DFT results

EAM (force field) gives Al2Cu4Ni (#8) a mean atomic volume of 13.3 Å³/atom.
DFT (PBEsol) gives MgZnIn2As2Se2 (Pm) a mean atomic volume of 26.4 Å³/atom.
DFT (PBEsol) predicts that Hf4CN2 (#1) has a mean atomic volume of 13.3 Å³/atom.
MACE-MPA-0 (machine-learned potential) gives CuNi3Mg4 (#12) a mean atomic volume of 14.6 Å³/atom.
r2SCAN+D3(BJ) predicts that Ga2SeS (#160) has a mean atomic volume of 22.9 Å³/atom.
SCAN+rVV10 predicts that spinel disilver tungstate has a mean atomic volume of 14.3 Å³/atom.
DFT (PBEsol) gives Al3ZnNb2 (#194) a mean atomic volume of 15.2 Å³/atom.
r2SCAN+SOC predicts that TaRh2Al (P4/mmm) has a mean atomic volume of 14.4 Å³/atom.
r2SCAN+rVV10+SOC predicts that Pd4PtNb (#65) has a mean atomic volume of 15.1 Å³/atom.
DFT (PBEsol) gives scandium monosilicide (#11) a mean atomic volume of 17.7 Å³/atom.
DFT (PBEsol) predicts that CeSiO4 (I41/amd) has a mean atomic volume of 12.6 Å³/atom. Measurements on it find a volume of 12.49 Å³/atom (diffraction).
DFT (PBEsol) predicts that V3Sr2BaO9 (#164) has a mean atomic volume of 11.4 Å³/atom.